Task: estimate the r2SCAN result for α-TeO2 (biaxially strained by -2% in the (110) plane).
Answer: mean atomic volume 14 A^3/atom
In experiments on unstrained TeO2 (P41212), the volume is 14.66 Å³/atom (diffraction).

Q: What does HSE06 give for AlB2P2As in Imm2 (biaxially strained by +1% in the (100) plane)?
A: The mean atomic volume is 15 A^3/atom.